Calculated properties

With r2SCAN+rVV10, we obtain for Zr4NbC5 (I4/mmm) a formation energy per atom of -1.00 eV per atom.

Calculations on the PbS2 (110) surface (Pa-3) (film thickness 9.7 Å) with DFT-HSE06 yield an average distance from each atom to its closest neighbor of 2.282 Å, a film thickness (nucleus to nucleus) of 8.719 Å and a shortest interatomic distance of 2.063 Å.

With PET-OMAD-S (machine-learned potential), we obtain for the YScAs (101) surface (P4/nmm) (film thickness 3.6 Å) a surface energy σ of 1.16 J m⁻².

Calculations on rock-salt TiC (Fm-3m) with DFT-PBEsol yield a B_0 of 267 GPa. As measured, TiC (Fm-3m) has a bulk modulus of 242 GPa (rock-salt).

With DFT-r2SCAN, we obtain for a Ti substitutional on Ca (11-fold site) in Ca2AuGe2 (C2/m) (substituted fraction x = 1/12) a cell parameter a of 10.63 Å, a lattice parameter b of 4.433 Å, a cell parameter along the c axis of 10.65 Å, an avg. dopant–NN distance (11 neighbors) of 3.053 Å and a change in average atomic volume of -2.128 %.

With r2SCAN+D4, we obtain for pyrite LiO2 an average volume per atom of 9.0 A^3/atom. Measurements on LiO2 (Fm-3m) find a volume of 8.59 Å³/atom (diffraction).

Calculations on a Pb substitutional on In in Ni3AuInBi (P3m1) (substituted fraction x = 1/6) with r2SCAN+rVV10 yield a substitution energy of 0.99 eV.

With DFT (LDA), we obtain for the (110) surface of Mg2PtSn (P4/mmm) (8.9 Å film) a calculated electronic band gap of 0.00 eV.

With DFT-HSE06, we obtain for the (11-20) surface of TaCrB4 (P6/mmm) (7.6 Å film) (remark: doubtful: the result may owe much to the strain of another method's geometry) a maximum local spin moment of 2.322 μB.

Calculations on a film, in (001) orientation, of SrCo4Ge6 (thickness ≈ 8 Å, indices referred to the ordered cell) with vdW-DF-cx yield an EA of 4.38 eV.

With DFT-HSE06, we obtain for a Mo substitutional on W (site 2 of 2) in Ta2W3C5 (Cm) (substituted fraction x = 1/9) a N(E) within ~0.4 eV of E_F of 0.400 states/eV per atom.

Calculations on a vanadium substitutional on Ti in TiAl2 (P63/mmc) (substituted fraction x = 1/12) with DFT-r2SCAN yield a substitution energy of 1.00 eV.